DFT results

PBE+U run on Ba₂DyCoO₅ in #4 finished: unit-cell parameter a = 7.311 Å, b-axis length = 6.172 Å, c lattice constant = 7.436 Å, β (conventional cell) = 114.8 °
PBE run on HfTiSi₂O₈ in #119 (remark: doubtful: it includes the strain energy of another functional's geometry) finished: enthalpy of formation = -2.95 eV atom⁻¹
RPBE run on TiSTe, 2D sheet, biaxial strain ε_∥ = -2% (remark: doubtful) finished: WF = 5.07 eV
r2SCAN+rVV10 run on orthorhombic perovskite LaCrO₃, spin-polarized, FM finished: largest on-site spin moment = 2.402 Bohr magnetons; vs measured: LaCrO3 (Pnma): ordered moment 2.8 μB (powder, for Cr, neutron diffraction)
r2SCAN0 run on Ga4P2AsSb in Pmm2, -2% biaxial strain in the (100) plane finished: calculated band-gap energy = 2.09 eV
PBE+U run on LuNiBi in F-43m, on the lattice of LuNiSb finished: calculated band-gap energy = 0.00 eV
PET-MAD-S 1.6 (machine-learned potential) run on BaSrMg4P4 in P-3m1 finished: wavenumber of the lowest-lying optical phonon at the Brillouin zone centre (negative if imaginary) = 68.52 1/cm
PBE run on CaCdF4 in P4/mmm finished: m_e* = 0.51 m_e